Simulation summary

According to DFT-PBEsol, trigonal CoFeMn in P3m1, #156 ([11-20] axis strained uniaxially by +0.8%) has a density of states N(E) averaged over approximately EF ± 0.2 eV of 1.366 states/eV per atom, an average Fermi velocity of 2.906 10⁵ m/s, a spin polarisation near the Fermi level of -3.01 %, a highest spin magnetic moment among all atomic sites of 0.723 μB, an E_strain of 0.899 meV atom⁻¹ and an axial stress under uniaxial loading (tensile positive) of 3.471 GPa. At the SCAN level, AlSb shows a mean atomic volume of 29.4 Å³/atom. Experiment gives AlSb (F-43m) a volume of 28.86 Å³/atom (diffraction). At the DFT-PBE level, tetragonal SnInCu in I4mm, #107 (under 2 GPa) shows a mean atomic volume of 20.8 Å³/atom. At the DFT (LDA) level, monoclinic Ge8S3Se4Te in Pm, #6 (applied [001]–[010] shear of +3%) shows an average electron effective mass of 0.23 m₀. At the SevenNet-0+D3(BJ) (machine-learned potential) level, inverse spinel In2MgO4 in Imma, #74 shows an E_f of -2.00 eV per atom. According to DFT-PBE, PbCaRu2O6 in I-42m (-3% uniaxial strain along [100]) has a c-axis lattice parameter of 8.090 Å, a density ρ of 7.523 g cm⁻³, a mean nearest-neighbour (NN) spacing of 2.096 Å, a smallest first-neighbour distance of oxygen of 1.992 Å, a d_max from O to its first coordination shell of 2.025 Å and a mean ε_trans of 1.026 %. According to DFT-r2SCAN, CsInSe in Cmcm has a mean atomic volume of 39.3 Å³/atom. According to revPBE, orthorhombic NbTiPb2O6 in Amm2, #38 has a calculated VBM–CBM gap of 0.00 eV. At the rVV10 level, trigonal Re2S2SeTe in P3m1, #156 shows a density of states N(E) averaged over approximately EF ± 0.4 eV of 0.790 states/eV per atom, a spin polarisation near the Fermi level of 9.45 % and a highest spin magnetic moment among all atomic sites of 0.335 μB. According to DFT-r2SCAN, orthorhombic Al2ScLaO6 in Imm2, #44 (+1.5% strain along the [001] axis, no transverse cell relaxation) has a calculated VBM–CBM gap of 4.11 eV. According to DFT (LDA), AgScF4 in P4/mmm (at 8 GPa) has a calculated VBM–CBM gap of 1.81 eV. According to DFT-PBEsol, cubic Pb2MgTeO6 ((001) biaxial strain, ε = -0.75%) (remark: doubtful) has a direction-averaged hole mass mh (harmonic mean) of 0.633 m₀. At the DFT-PBE level, orthorhombic HfO2 in Pbca, #61 shows a calculated VBM–CBM gap of 3.99 eV. Experiment gives HfO2 (phase not stated) a band gap of 5.65 eV (indirect). According to DFT-PBEsol, orthorhombic Fe7Cr5Y in Imm2, #44 (+2% (001) biaxial strain, out-of-plane dimension fixed) has a density of states N(E) averaged over approximately EF ± 0.4 eV of 1.173 states/eV per atom, a spin polarisation near the Fermi level of -4.48 %, a highest spin magnetic moment among all atomic sites of 1.851 μB and an average of the two in-plane principal stresses (tension taken as positive) of 8.299 GPa. At the DFT-r2SCAN level, orthorhombic NbCr2TiO8 in Cmmm, #65 shows a density of states N(E) averaged over approximately EF ± 0.4 eV of 0.212 states/eV per atom, a spin polarisation near the Fermi level of 100 % and a highest spin magnetic moment among all atomic sites of 2.103 μB. According to DFT-PBEsol, C15 Co2Y has a lowest zone-center optical phonon frequency (negative if imaginary) of 113.2 cm-1. According to rSCAN, WReS4 in P-6m2 (at 6 GPa) has a total magnetic moment per atom of 0.10 Bohr magnetons per atom. According to SevenNet-l3i5 (machine-learned potential), MgSc6HfO12 in C2 has a lowest zone-center optical phonon frequency (negative if imaginary) of 35.59 cm-1. At the rev-vdW-DF2 level, hexagonal BN (+3% (0001) biaxial strain, out-of-plane dimension fixed) shows a mean nearest-neighbour (NN) spacing of 1.493 Å, a smallest first-neighbour distance of nitrogen of 1.493 Å and a d_max from N to its first coordination shell of 1.493 Å. According to PBE+D3(BJ), trigonal ZnPbNCl in P3m1, #156 has a mean atomic volume of 22.6 Å³/atom. At the MACE-MPA-0 (machine-learned potential) level, tetragonal NbSrBaO4 in I4mm, #107 shows a modulus of rigidity (Hill average) of 30.92 GPa, a Young's modulus (Voigt–Reuss–Hill average) of 84.05 GPa, a C11 of 195.7 GPa, a C12 of 41.47 GPa, a C13 of 63.70 GPa and a C33 of 164.8 GPa. At the PET-OMat-S (machine-learned potential) level, hexagonal ZnO in P63mc, #186 shows a mean atomic volume of 12.4 Å³/atom. At the PW91 level, cubic AlCoMnNb in F-43m, #216 ((001) biaxial strain, ε = -0.5%) shows an E_strain of 0.854 meV atom⁻¹ and an average of the two in-plane principal stresses (tension taken as positive) of -1.965 GPa. According to MACE-MPA-0+D3(BJ) (machine-learned potential), rhombohedral GaIn3O6 in R3, #146 has an E_f of -1.85 eV per atom.